antifluorite Li2Te: calculated and measured properties

Volume: lab: 22.93 Å³/atom (diffraction) | calculated: DFT (PBEsol) 22.33 Å³/atom; PBEsol+D3(BJ) 21.16 Å³/atom; HSE06 hybrid DFT 22.68 Å³/atom; rev-vdW-DF2 22.71 Å³/atom; HSE06+D3 20.71 Å³/atom; AM05 22.79 Å³/atom; PBE0 22.75 Å³/atom; PET-MAD-S 1.6 (machine-learned potential) 22.84 Å³/atom; DFT-LDA 21.28 Å³/atom; HSEsol 22.29 Å³/atom; rVV10 23.27 Å³/atom; DFT (PBE) 23.07 Å³/atom; the RPA on the volume (on PBE's orbitals) 22.54 Å³/atom; SevenNet-l3i5 (machine-learned potential) 23.06 Å³/atom
Formation energy: lab: -355.64 kJ/mol, or -1.2287 eV/atom (formation enthalpy, 298.15 K) | calculated: PET-MAD (a learned potential that was trained on r²SCAN), at its own relaxed structure and not DFT's -1.206 eV/atom; LAK -1.1 eV/atom; revPBE+D3 -1.058 eV/atom; HSE06 hybrid DFT -1.173 eV/atom; BEEF-vdW -1.049 eV/atom; r²SCAN+rVV10, corrected for spin-orbit coupling -1.171 eV/atom; DFT-LDA -1.071 eV/atom; DFT (PBE) -1.043 eV/atom; RPA, on the r²SCAN structure -1.22 eV/atom; rVV10 -1.051 eV/atom; DFT (PBEsol) -1.028 eV/atom; PBE0 -1.187 eV/atom; BLYP -1.175 eV/atom; B3LYP -1.281 eV/atom